Formula  Space group  lab value  Theory  Result
ordered Zn0.5Hg0.5Te  P-4m2, No. 115  -  DFT-PBEsol  crystallographic density D_x 6.939 g/cm^3; ⟨d_NN⟩ 2.688 Å; average bond length from Zn to its 4 closest atoms 2.649 Å; average bond length from Hg to its 4 closest atoms 2.808 Å
AlInN2  Cm  -  DFT-PBEsol  crystallographic density D_x 5.507 g/cm^3; ⟨d_NN⟩ 1.959 Å; unit-cell parameter a 12.12 Å; lattice constant b 3.307 Å; cell parameter along the c axis 5.771 Å; lattice angle β of the conventional cell 117.7 deg
CsCl-type RuSc  -  density 7.4 g/cm³ (B2), a = 3.203 Å (experimental lattice constant quoted from earlier work)  DFT-PBEsol  crystallographic density D_x 7.634 g/cm^3; ⟨d_NN⟩ 2.743 Å; unit-cell parameter a 3.167 Å; Ru-site bond length averaged over the 8 nearest neighbours 2.743 Å
Al3W2  I4/mmm, No. 139  -  DFT-PBEsol  crystallographic density D_x 9.783 g/cm^3; ⟨d_NN⟩ 2.647 Å; unit-cell parameter a 3.324 Å; cell parameter along the c axis 13.78 Å; W-site bond length averaged over the 14 nearest neighbours 2.891 Å